Calculated properties

Measurements on PdSe2 (Pbca) find a thermal conductivity of 9.4 W/(m K) (nanostructure, 9.6 nm, in the basal plane, 295 K, suspended thermal bridge). According to DFT-r2SCAN, PdSe2 [C2/c, monoclinic] has an a-axis lattice thermal conductivity at 300 K (r2SCAN, phonon BTE) of 8.52 W/m-K, a b-axis κl at T = 300 K obtained by solving the BTE with the r²SCAN functional of 4.92 W/m-K, a phonon thermal conductivity along the c axis at 300 K from r2SCAN Boltzmann transport calculations of 10.97 W/m-K, a Λ at κ_cum/κL = 0.5 (r2SCAN phonon BTE, 300 K) of 47.8 nm, an isotopically pure average lattice thermal conductivity at 300 K (r2SCAN, BTE) of 8.61 W/m-K and a relative weight of four-phonon processes in the scattering of heat-conducting phonons at 300 K (r2SCAN Boltzmann transport) of 8.0 %.

According to r2SCAN+rVV10, CuBe2BS4 [Pmn21] has an a-axis lattice thermal conductivity at 300 K (r2SCAN, phonon BTE) of 18.50 W/m-K, a b-axis κl at T = 300 K obtained by solving the BTE with the r²SCAN functional of 17.40 W/m-K, a phonon thermal conductivity along the c axis at 300 K from r2SCAN Boltzmann transport calculations of 21.14 W/m-K, a Λ at κ_cum/κL = 0.5 (r2SCAN phonon BTE, 300 K) of 312.7 nm, an isotopically pure average lattice thermal conductivity at 300 K (r2SCAN, BTE) of 19.32 W/m-K and a relative weight of four-phonon processes in the scattering of heat-conducting phonons at 300 K (r2SCAN Boltzmann transport) of 5.5 %.

According to DFT-r2SCAN, ordered Ga0.5Al1.5O3 [Pna2_1, orthorhombic] has an a-axis lattice thermal conductivity at 300 K (r2SCAN, phonon BTE) of 7.61 W/m-K, a b-axis κl at T = 300 K obtained by solving the BTE with the r²SCAN functional of 6.06 W/m-K, a phonon thermal conductivity along the c axis at 300 K from r2SCAN Boltzmann transport calculations of 6.10 W/m-K, a Λ at κ_cum/κL = 0.5 (r2SCAN phonon BTE, 300 K) of 37.7 nm, an isotopically pure average lattice thermal conductivity at 300 K (r2SCAN, BTE) of 6.64 W/m-K and a relative weight of four-phonon processes in the scattering of heat-conducting phonons at 300 K (r2SCAN Boltzmann transport) of 13.5 %.

At the r2SCAN+rVV10 level, Cs2MgGeTe4 [I-42m, tetragonal] shows an a-axis lattice thermal conductivity at 300 K (r2SCAN, phonon BTE) of 0.76 W/m-K, a b-axis κl at T = 300 K obtained by solving the BTE with the r²SCAN functional of 0.76 W/m-K, a phonon thermal conductivity along the c axis at 300 K from r2SCAN Boltzmann transport calculations of 1.69 W/m-K, a Λ at κ_cum/κL = 0.5 (r2SCAN phonon BTE, 300 K) of 13.6 nm, an isotopically pure average lattice thermal conductivity at 300 K (r2SCAN, BTE) of 1.09 W/m-K and a relative weight of four-phonon processes in the scattering of heat-conducting phonons at 300 K (r2SCAN Boltzmann transport) of 9.1 %.

According to DFT-r2SCAN, GeTe2 [Fdd2, orthorhombic] has an a-axis lattice thermal conductivity at 300 K (r2SCAN, phonon BTE) of 0.27 W/m-K, a b-axis κl at T = 300 K obtained by solving the BTE with the r²SCAN functional of 0.24 W/m-K, a phonon thermal conductivity along the c axis at 300 K from r2SCAN Boltzmann transport calculations of 0.13 W/m-K, a Λ at κ_cum/κL = 0.5 (r2SCAN phonon BTE, 300 K) of 1.9 nm, an isotopically pure average lattice thermal conductivity at 300 K (r2SCAN, BTE) of 0.21 W/m-K and a relative weight of four-phonon processes in the scattering of heat-conducting phonons at 300 K (r2SCAN Boltzmann transport) of 22.7 %.

At the DFT-r2SCAN level, ZrNiGe [Pnma, orthorhombic] (remark: without scattering by electrons; metallic, and in good metals electrons carry most of the heat; the lattice part leaves out scattering by electrons, so may be too high) shows an a-axis lattice thermal conductivity at 300 K (r2SCAN, phonon BTE) of 8.74 W/m-K, a b-axis κl at T = 300 K obtained by solving the BTE with the r²SCAN functional of 8.50 W/m-K, a phonon thermal conductivity along the c axis at 300 K from r2SCAN Boltzmann transport calculations of 7.09 W/m-K, an isotopically pure average lattice thermal conductivity at 300 K (r2SCAN, BTE) of 8.58 W/m-K and a lattice thermal conductivity along the most conductive direction at 300 K (BTE, r2SCAN) of 8.74 W/m-K.

At the r2SCAN+rVV10 level, KSnSb [P63mc] shows an a-axis lattice thermal conductivity at 300 K (r2SCAN, phonon BTE) of 2.73 W/m-K, a b-axis κl at T = 300 K obtained by solving the BTE with the r²SCAN functional of 2.73 W/m-K, a phonon thermal conductivity along the c axis at 300 K from r2SCAN Boltzmann transport calculations of 1.61 W/m-K, a Λ at κ_cum/κL = 0.5 (r2SCAN phonon BTE, 300 K) of 34.0 nm, an isotopically pure average lattice thermal conductivity at 300 K (r2SCAN, BTE) of 2.38 W/m-K and a relative weight of four-phonon processes in the scattering of heat-conducting phonons at 300 K (r2SCAN Boltzmann transport) of 17.3 %.

At the r2SCAN+rVV10 level, MgBe2S3 [R3m, rhombohedral] shows an a-axis lattice thermal conductivity at 300 K (r2SCAN, phonon BTE) of 9.99 W/m-K, a b-axis κl at T = 300 K obtained by solving the BTE with the r²SCAN functional of 9.99 W/m-K, a phonon thermal conductivity along the c axis at 300 K from r2SCAN Boltzmann transport calculations of 4.29 W/m-K, a Λ at κ_cum/κL = 0.5 (r2SCAN phonon BTE, 300 K) of 12.4 nm, an isotopically pure average lattice thermal conductivity at 300 K (r2SCAN, BTE) of 8.23 W/m-K and a relative weight of four-phonon processes in the scattering of heat-conducting phonons at 300 K (r2SCAN Boltzmann transport) of 18.9 %.

According to DFT-r2SCAN, corundum-type Mg4Ta2O9 has an a-axis lattice thermal conductivity at 300 K (r2SCAN, phonon BTE) of 7.54 W/m-K, a b-axis κl at T = 300 K obtained by solving the BTE with the r²SCAN functional of 7.54 W/m-K, a phonon thermal conductivity along the c axis at 300 K from r2SCAN Boltzmann transport calculations of 8.45 W/m-K, a Λ at κ_cum/κL = 0.5 (r2SCAN phonon BTE, 300 K) of 70.0 nm, an isotopically pure average lattice thermal conductivity at 300 K (r2SCAN, BTE) of 7.92 W/m-K and a relative weight of four-phonon processes in the scattering of heat-conducting phonons at 300 K (r2SCAN Boltzmann transport) of 3.6 %.

According to DFT-r2SCAN, BeB2O4 [Cc, monoclinic] has an a-axis lattice thermal conductivity at 300 K (r2SCAN, phonon BTE) of 77.66 W/m-K, a b-axis κl at T = 300 K obtained by solving the BTE with the r²SCAN functional of 80.37 W/m-K, a phonon thermal conductivity along the c axis at 300 K from r2SCAN Boltzmann transport calculations of 97.41 W/m-K, a Λ at κ_cum/κL = 0.5 (r2SCAN phonon BTE, 300 K) of 270.1 nm, an isotopically pure average lattice thermal conductivity at 300 K (r2SCAN, BTE) of 86.56 W/m-K and a relative weight of four-phonon processes in the scattering of heat-conducting phonons at 300 K (r2SCAN Boltzmann transport) of 1.3 %.

At the DFT-r2SCAN level, MgGa2GeN4 [I-42m, tetragonal] shows an a-axis lattice thermal conductivity at 300 K (r2SCAN, phonon BTE) of 91.07 W/m-K, a b-axis κl at T = 300 K obtained by solving the BTE with the r²SCAN functional of 91.07 W/m-K, a phonon thermal conductivity along the c axis at 300 K from r2SCAN Boltzmann transport calculations of 91.73 W/m-K, a Λ at κ_cum/κL = 0.5 (r2SCAN phonon BTE, 300 K) of 322.3 nm, an isotopically pure average lattice thermal conductivity at 300 K (r2SCAN, BTE) of 99.33 W/m-K and a relative weight of four-phonon processes in the scattering of heat-conducting phonons at 300 K (r2SCAN Boltzmann transport) of 2.4 %.

When Lu2O3 (Ia-3) is measured, the thermal conductivity is 12.5 W/(m K) (bixbyite, 298 K) and the thermal conductivity is 12.5 W/(m K) (295 K). According to DFT-r2SCAN, Lu2O3 [Ia-3, cubic] has an a-axis lattice thermal conductivity at 300 K (r2SCAN, phonon BTE) of 13.79 W/m-K, a b-axis κl at T = 300 K obtained by solving the BTE with the r²SCAN functional of 13.79 W/m-K, a phonon thermal conductivity along the c axis at 300 K from r2SCAN Boltzmann transport calculations of 13.79 W/m-K, a Λ at κ_cum/κL = 0.5 (r2SCAN phonon BTE, 300 K) of 158.1 nm, an isotopically pure average lattice thermal conductivity at 300 K (r2SCAN, BTE) of 13.85 W/m-K and a relative weight of four-phonon processes in the scattering of heat-conducting phonons at 300 K (r2SCAN Boltzmann transport) of 2.0 %.

According to DFT-r2SCAN, GaAlTeO6 [P-31c, trigonal] has an a-axis lattice thermal conductivity at 300 K (r2SCAN, phonon BTE) of 13.48 W/m-K, a b-axis κl at T = 300 K obtained by solving the BTE with the r²SCAN functional of 13.48 W/m-K, a phonon thermal conductivity along the c axis at 300 K from r2SCAN Boltzmann transport calculations of 12.63 W/m-K, a Λ at κ_cum/κL = 0.5 (r2SCAN phonon BTE, 300 K) of 48.4 nm, an isotopically pure average lattice thermal conductivity at 300 K (r2SCAN, BTE) of 13.39 W/m-K and a relative weight of four-phonon processes in the scattering of heat-conducting phonons at 300 K (r2SCAN Boltzmann transport) of 3.2 %.

According to r2SCAN+rVV10, ordered Cs2.5Rb0.5InBiAs [Cm, monoclinic] has an a-axis lattice thermal conductivity at 300 K (r2SCAN, phonon BTE) of 0.20 W/m-K, a b-axis κl at T = 300 K obtained by solving the BTE with the r²SCAN functional of 0.40 W/m-K, a phonon thermal conductivity along the c axis at 300 K from r2SCAN Boltzmann transport calculations of 0.25 W/m-K, a Λ at κ_cum/κL = 0.5 (r2SCAN phonon BTE, 300 K) of 7.8 nm, an isotopically pure average lattice thermal conductivity at 300 K (r2SCAN, BTE) of 0.28 W/m-K and a relative weight of four-phonon processes in the scattering of heat-conducting phonons at 300 K (r2SCAN Boltzmann transport) of 21.7 %.

According to r2SCAN+rVV10, Ba2CeS4 [Pbam] has an a-axis lattice thermal conductivity at 300 K (r2SCAN, phonon BTE) of 3.04 W/m-K, a b-axis κl at T = 300 K obtained by solving the BTE with the r²SCAN functional of 3.17 W/m-K, a phonon thermal conductivity along the c axis at 300 K from r2SCAN Boltzmann transport calculations of 5.12 W/m-K, a Λ at κ_cum/κL = 0.5 (r2SCAN phonon BTE, 300 K) of 40.8 nm, an isotopically pure average lattice thermal conductivity at 300 K (r2SCAN, BTE) of 3.80 W/m-K and a relative weight of four-phonon processes in the scattering of heat-conducting phonons at 300 K (r2SCAN Boltzmann transport) of 7.1 %.

At the DFT-r2SCAN level, Al5O3N3 [Pmm2, orthorhombic] shows an a-axis lattice thermal conductivity at 300 K (r2SCAN, phonon BTE) of 142.96 W/m-K, a b-axis κl at T = 300 K obtained by solving the BTE with the r²SCAN functional of 36.08 W/m-K, a phonon thermal conductivity along the c axis at 300 K from r2SCAN Boltzmann transport calculations of 64.33 W/m-K, a Λ at κ_cum/κL = 0.5 (r2SCAN phonon BTE, 300 K) of 120.6 nm, an isotopically pure average lattice thermal conductivity at 300 K (r2SCAN, BTE) of 81.36 W/m-K and a relative weight of four-phonon processes in the scattering of heat-conducting phonons at 300 K (r2SCAN Boltzmann transport) of 5.1 %.

According to r2SCAN+rVV10, Ba2Sr2P2O [I4/mmm, tetragonal] has an a-axis lattice thermal conductivity at 300 K (r2SCAN, phonon BTE) of 2.09 W/m-K, a b-axis κl at T = 300 K obtained by solving the BTE with the r²SCAN functional of 2.09 W/m-K, a phonon thermal conductivity along the c axis at 300 K from r2SCAN Boltzmann transport calculations of 1.84 W/m-K, a Λ at κ_cum/κL = 0.5 (r2SCAN phonon BTE, 300 K) of 17.7 nm, an isotopically pure average lattice thermal conductivity at 300 K (r2SCAN, BTE) of 2.01 W/m-K and a relative weight of four-phonon processes in the scattering of heat-conducting phonons at 300 K (r2SCAN Boltzmann transport) of 20.3 %.

At the r2SCAN+rVV10 level, Cd2AsI [Pbam, orthorhombic] shows an a-axis lattice thermal conductivity at 300 K (r2SCAN, phonon BTE) of 0.77 W/m-K, a b-axis κl at T = 300 K obtained by solving the BTE with the r²SCAN functional of 0.45 W/m-K, a phonon thermal conductivity along the c axis at 300 K from r2SCAN Boltzmann transport calculations of 0.97 W/m-K, a Λ at κ_cum/κL = 0.5 (r2SCAN phonon BTE, 300 K) of 14.7 nm, an isotopically pure average lattice thermal conductivity at 300 K (r2SCAN, BTE) of 0.73 W/m-K and a relative weight of four-phonon processes in the scattering of heat-conducting phonons at 300 K (r2SCAN Boltzmann transport) of 26.5 %.

At the DFT-r2SCAN level, Tm6SeO12 [R-3, rhombohedral] shows an a-axis lattice thermal conductivity at 300 K (r2SCAN, phonon BTE) of 5.45 W/m-K, a b-axis κl at T = 300 K obtained by solving the BTE with the r²SCAN functional of 5.45 W/m-K, a phonon thermal conductivity along the c axis at 300 K from r2SCAN Boltzmann transport calculations of 6.24 W/m-K, a Λ at κ_cum/κL = 0.5 (r2SCAN phonon BTE, 300 K) of 72.8 nm, an isotopically pure average lattice thermal conductivity at 300 K (r2SCAN, BTE) of 5.72 W/m-K and a relative weight of four-phonon processes in the scattering of heat-conducting phonons at 300 K (r2SCAN Boltzmann transport) of 5.0 %.

At the DFT-r2SCAN level, MgPtO3 [C2/m, monoclinic] shows an a-axis lattice thermal conductivity at 300 K (r2SCAN, phonon BTE) of 11.44 W/m-K, a b-axis κl at T = 300 K obtained by solving the BTE with the r²SCAN functional of 13.80 W/m-K, a phonon thermal conductivity along the c axis at 300 K from r2SCAN Boltzmann transport calculations of 5.10 W/m-K, a Λ at κ_cum/κL = 0.5 (r2SCAN phonon BTE, 300 K) of 36.3 nm, an isotopically pure average lattice thermal conductivity at 300 K (r2SCAN, BTE) of 9.84 W/m-K and a relative weight of four-phonon processes in the scattering of heat-conducting phonons at 300 K (r2SCAN Boltzmann transport) of 7.8 %.

According to DFT-r2SCAN, La2Hf2O5S2 [I4/mmm] has an a-axis lattice thermal conductivity at 300 K (r2SCAN, phonon BTE) of 11.90 W/m-K, a b-axis κl at T = 300 K obtained by solving the BTE with the r²SCAN functional of 11.90 W/m-K, a phonon thermal conductivity along the c axis at 300 K from r2SCAN Boltzmann transport calculations of 4.86 W/m-K, a Λ at κ_cum/κL = 0.5 (r2SCAN phonon BTE, 300 K) of 61.2 nm, an isotopically pure average lattice thermal conductivity at 300 K (r2SCAN, BTE) of 9.58 W/m-K and a relative weight of four-phonon processes in the scattering of heat-conducting phonons at 300 K (r2SCAN Boltzmann transport) of 5.6 %.

According to DFT-r2SCAN, Cs3AgAl4O8 [Cmcm, orthorhombic] has an a-axis lattice thermal conductivity at 300 K (r2SCAN, phonon BTE) of 3.10 W/m-K, a b-axis κl at T = 300 K obtained by solving the BTE with the r²SCAN functional of 2.15 W/m-K, a phonon thermal conductivity along the c axis at 300 K from r2SCAN Boltzmann transport calculations of 4.24 W/m-K, a Λ at κ_cum/κL = 0.5 (r2SCAN phonon BTE, 300 K) of 4.3 nm, an isotopically pure average lattice thermal conductivity at 300 K (r2SCAN, BTE) of 3.17 W/m-K and a relative weight of four-phonon processes in the scattering of heat-conducting phonons at 300 K (r2SCAN Boltzmann transport) of 11.2 %.

Experiment gives InSb (sphalerite, F-43m) a thermal conductivity of 16 W/(m K) (300 K). Experiment gives InSb (zincblende, F-43m) a thermal conductivity of 18 W/(m K) (298 K). According to r2SCAN+rVV10, 4H-InSb has an a-axis lattice thermal conductivity at 300 K (r2SCAN, phonon BTE) of 11.38 W/m-K, a b-axis κl at T = 300 K obtained by solving the BTE with the r²SCAN functional of 11.38 W/m-K, a phonon thermal conductivity along the c axis at 300 K from r2SCAN Boltzmann transport calculations of 11.35 W/m-K, a Λ at κ_cum/κL = 0.5 (r2SCAN phonon BTE, 300 K) of 236.2 nm, an isotopically pure average lattice thermal conductivity at 300 K (r2SCAN, BTE) of 11.43 W/m-K and a four-phonon contribution to the total scattering rate of heat-carrying phonons at 300 K (dispersion-corrected r2SCAN) of 23 %.

At the DFT-r2SCAN level, LuGaO3 [R-3] shows an a-axis lattice thermal conductivity at 300 K (r2SCAN, phonon BTE) of 6.74 W/m-K, a b-axis κl at T = 300 K obtained by solving the BTE with the r²SCAN functional of 6.74 W/m-K, a phonon thermal conductivity along the c axis at 300 K from r2SCAN Boltzmann transport calculations of 7.31 W/m-K, a Λ at κ_cum/κL = 0.5 (r2SCAN phonon BTE, 300 K) of 77.5 nm, an isotopically pure average lattice thermal conductivity at 300 K (r2SCAN, BTE) of 6.94 W/m-K and a relative weight of four-phonon processes in the scattering of heat-conducting phonons at 300 K (r2SCAN Boltzmann transport) of 4.6 %.

At the DFT-r2SCAN level, Mg5CdS6 [C2/m, monoclinic] shows an a-axis lattice thermal conductivity at 300 K (r2SCAN, phonon BTE) of 4.50 W/m-K, a b-axis κl at T = 300 K obtained by solving the BTE with the r²SCAN functional of 4.31 W/m-K, a phonon thermal conductivity along the c axis at 300 K from r2SCAN Boltzmann transport calculations of 4.73 W/m-K, a Λ at κ_cum/κL = 0.5 (r2SCAN phonon BTE, 300 K) of 23.4 nm, an isotopically pure average lattice thermal conductivity at 300 K (r2SCAN, BTE) of 4.50 W/m-K and a relative weight of four-phonon processes in the scattering of heat-conducting phonons at 300 K (r2SCAN Boltzmann transport) of 12.3 %.

According to r2SCAN+rVV10, CdAl2SiN4 [Pnma] has an a-axis lattice thermal conductivity at 300 K (r2SCAN, phonon BTE) of 29.68 W/m-K, a b-axis κl at T = 300 K obtained by solving the BTE with the r²SCAN functional of 41.68 W/m-K, a phonon thermal conductivity along the c axis at 300 K from r2SCAN Boltzmann transport calculations of 37.38 W/m-K, a Λ at κ_cum/κL = 0.5 (r2SCAN phonon BTE, 300 K) of 732.1 nm, an isotopically pure average lattice thermal conductivity at 300 K (r2SCAN, BTE) of 37.26 W/m-K and a relative weight of four-phonon processes in the scattering of heat-conducting phonons at 300 K (r2SCAN Boltzmann transport) of 2.8 %.

According to r2SCAN+rVV10, Cs2HgSnTe4 [P4/nbm, tetragonal] has an a-axis lattice thermal conductivity at 300 K (r2SCAN, phonon BTE) of 0.50 W/m-K, a b-axis κl at T = 300 K obtained by solving the BTE with the r²SCAN functional of 0.50 W/m-K, a phonon thermal conductivity along the c axis at 300 K from r2SCAN Boltzmann transport calculations of 0.83 W/m-K, a Λ at κ_cum/κL = 0.5 (r2SCAN phonon BTE, 300 K) of 15.7 nm, an isotopically pure average lattice thermal conductivity at 300 K (r2SCAN, BTE) of 0.61 W/m-K and a relative weight of four-phonon processes in the scattering of heat-conducting phonons at 300 K (r2SCAN Boltzmann transport) of 14.0 %.

According to DFT-r2SCAN, Cs4TlPb2BiO6 [P2_1, monoclinic] has an a-axis lattice thermal conductivity at 300 K (r2SCAN, phonon BTE) of 0.72 W/m-K, a b-axis κl at T = 300 K obtained by solving the BTE with the r²SCAN functional of 0.74 W/m-K, a phonon thermal conductivity along the c axis at 300 K from r2SCAN Boltzmann transport calculations of 0.77 W/m-K, a Λ at κ_cum/κL = 0.5 (r2SCAN phonon BTE, 300 K) of 23.6 nm, an isotopically pure average lattice thermal conductivity at 300 K (r2SCAN, BTE) of 0.74 W/m-K and a relative weight of four-phonon processes in the scattering of heat-conducting phonons at 300 K (r2SCAN Boltzmann transport) of 13.3 %.

Experimentally, PbTiO3 (P4mm) has a thermal conductivity of 2 W/(m K) (single crystal). At the DFT-r2SCAN level, PX-phase PbTiO3 shows an a-axis lattice thermal conductivity at 300 K (r2SCAN, phonon BTE) of 1.15 W/m-K, a b-axis κl at T = 300 K obtained by solving the BTE with the r²SCAN functional of 1.15 W/m-K, a phonon thermal conductivity along the c axis at 300 K from r2SCAN Boltzmann transport calculations of 3.04 W/m-K, a Λ at κ_cum/κL = 0.5 (r2SCAN phonon BTE, 300 K) of 5.4 nm, an isotopically pure average lattice thermal conductivity at 300 K (r2SCAN, BTE) of 1.78 W/m-K and a relative weight of four-phonon processes in the scattering of heat-conducting phonons at 300 K (r2SCAN Boltzmann transport) of 20.3 %.

At the DFT-r2SCAN level, Ti2Nb3Co4CuGe5 [C2, monoclinic] shows an a-axis lattice thermal conductivity at 300 K (r2SCAN, phonon BTE) of 17.92 W/m-K, a b-axis κl at T = 300 K obtained by solving the BTE with the r²SCAN functional of 19.41 W/m-K, a phonon thermal conductivity along the c axis at 300 K from r2SCAN Boltzmann transport calculations of 17.91 W/m-K, a Λ at κ_cum/κL = 0.5 (r2SCAN phonon BTE, 300 K) of 68.3 nm, an isotopically pure average lattice thermal conductivity at 300 K (r2SCAN, BTE) of 19.28 W/m-K and a relative weight of four-phonon processes in the scattering of heat-conducting phonons at 300 K (r2SCAN Boltzmann transport) of 2.8 %.

At the DFT-r2SCAN level, ordered Mg0.5Zn0.5Br2 [P2_1/c, monoclinic] shows an a-axis lattice thermal conductivity at 300 K (r2SCAN, phonon BTE) of 0.79 W/m-K, a b-axis κl at T = 300 K obtained by solving the BTE with the r²SCAN functional of 0.41 W/m-K, a phonon thermal conductivity along the c axis at 300 K from r2SCAN Boltzmann transport calculations of 0.70 W/m-K, a Λ at κ_cum/κL = 0.5 (r2SCAN phonon BTE, 300 K) of 15.2 nm, an isotopically pure average lattice thermal conductivity at 300 K (r2SCAN, BTE) of 0.64 W/m-K and a relative weight of four-phonon processes in the scattering of heat-conducting phonons at 300 K (r2SCAN Boltzmann transport) of 14.0 %.

At the DFT-r2SCAN level, MgScCrS4 [Imma, orthorhombic] (remark: without scattering by spins) shows an a-axis lattice thermal conductivity at 300 K (r2SCAN, phonon BTE) of 13.96 W/m-K, a b-axis κl at T = 300 K obtained by solving the BTE with the r²SCAN functional of 13.21 W/m-K, a phonon thermal conductivity along the c axis at 300 K from r2SCAN Boltzmann transport calculations of 13.09 W/m-K, an isotopically pure average lattice thermal conductivity at 300 K (r2SCAN, BTE) of 13.53 W/m-K and a lattice thermal conductivity along the most conductive direction at 300 K (BTE, r2SCAN) of 13.96 W/m-K.